| Formula | Space group | Method | Average volume per atom [A^3/atom] | observed |
|---|---|---|---|---|
| barium cadmium arsenide (Ba$_2$CdAs$_2$) | Cmc2$_1$, no. 36 | LDA | 31 | volume 32.18 Å³/atom (150 K, diffraction) |